Simulation summary

[GGA-PBEsol] 1T-palladium diselenide: electronic density of states near the Fermi level (within about 0.2 eV) = 0.414 states/eV per atom
[r²SCAN] AgZn3InO5 in P1: Debye temperature from elastic constants = 295.7 K
[SevenNet-0 (machine-learned potential)] cadmium gallate in P-42m (remark: without LO-TO splitting): top zone-centre optical mode = 630 1/cm
[r²SCAN] V4TiO8 in C2/m (remark: not the ground state): formation energy from the elements = -2.75 eV per atom
[SevenNet-0 (machine-learned potential)] strontium lead niobium oxide (SrPbNb2O8) in C2/m: Voigt–Reuss–Hill shear modulus = 19.60 GPa, Young's modulus (Voigt–Reuss–Hill average) = 51.06 GPa, isotropic Poisson ratio (VRH) = 0.302, polycrystalline P-wave velocity = 3.846 km/s, shear sound speed (polycrystalline) = 2.047 km/s, Debye temperature from elastic constants = 259.8 K
[r²SCAN] lead cadmium selenide (PbCd5Se6) in R3: formation energy from the elements = -0.69 eV per atom
[revTPSS] palladium telluride (Pd3Te2) in R32: electronic density of states near the Fermi level (within about 0.2 eV) = 0.322 states/eV per atom
[r²SCAN] NbTaRu4 intermetallic in Amm2: calculated bandgap = 0.00 eV
[GGA-PBEsol] hexagonal lanthanum oxide in P-3m1, under uniaxial strain of +3% in the [11-20] direction (remark: without LO-TO splitting): top zone-centre optical mode = 439 1/cm [measured: unstrained La2O3 (P-3m1): highest zone-centre phonon 408 cm⁻¹ (single crystal, Raman spectroscopy)]
[GGA-PBEsol] KHI2 in I4/mcm, ε_biax = +3% in the (001) plane: frequency of the lowest Γ-point optical mode (negative values denote imaginary frequencies) = 26.80 1/cm, relative permittivity εr (electronic contribution, averaged over directions) = 3.557, n∞ (orientational average) = 1.886, Δn (ne − no) = -0.281
[HSE03] HfCuZn intermetallic in P-6m2: electronic density of states near the Fermi level (within about 0.2 eV) = 0.601 states/eV per atom, mean Fermi velocity ⟨vF⟩ = 4.931 10⁵ m/s
[r²SCAN] CoPdCu intermetallic in Imm2: electronic density of states near the Fermi level (within about 0.2 eV) = 0.751 states/eV per atom, mean Fermi velocity ⟨vF⟩ = 3.705 10⁵ m/s, spin polarization near EF = -61.37 %, highest spin magnetic moment among all atomic sites = 2.147 μB